Compound & Space group & System & experiment & Functional & Remark & Result \\
\hline
trigonal SrBa$_{2}$Si$_{6}$ & P$\bar{3}$m1 & -1.5% isotropic strain within the (10$\bar{1}$0) plane & - & PET-OMAD-S (machine-learned potential) & - & volume 23.5 Å3/atom \\
ZrGeSi2O8 & C2/m & at 4 GPa & - & r²SCAN & - & a-axis lattice constant 8.719 Å; b 5.788 Å; unit-cell edge length c 4.402 Å; mass per unit volume 5.205 g/cm^3; average distance from each atom to its closest neighbor 1.815 Å; min. O–1NN distance 1.748 Å \\
rhombohedral V$_{2}$Ti$_{3}$N$_{5}$ & R$\bar{3}$m & 5 GPa & - & AM05 & doubtful & DOS near E$_{F}$ (about ±0.2 eV) 0.502 states/eV per atom \\
hexagonal ScBe$_{5}$ & P6/mmm & -1% isotropic strain within the (0001) plane & - & r²SCAN & - & volume 10.3 Å3/atom \\
tin telluride (SnTe) & - & sheet & - & PBEsol & - & average distance from each atom to its closest neighbor 2.932 Å; separation of the outermost nuclei along the surface normal 3.307 Å; a-axis lattice constant 4.291 Å; b 11.40 Å; ⟨d$_{NN}$⟩ (Sn site, 5-fold coordination) 3.077 Å \\
L12 InPt$_{3}$ & - & - & density 18.33 g/cm³ (yixunite, given as specific gravity), a = 3.988 Å (diffraction) & LDA & - & mass per unit volume 18.54 g/cm^3; average distance from each atom to its closest neighbor 2.809 Å; a-axis lattice constant 3.973 Å; ⟨d$_{NN}$⟩ (In site, 12-fold coordination) 2.809 Å \\
tetragonal InYN$_{2}$ & I4/mmm & - & - & PBE & - & relative energy vs. P4/nmm ordering 18.26 meV per atom \\
tetragonal Ni$_{2}$PCl & P$\bar{4}$m2 & +3% equibiaxial strain in (001), other strain components zero & - & WC & - & E$_{strain}$ 16.24 meV per atom; mean in-plane normal stress in the tension-positive convention 5.442 GPa \\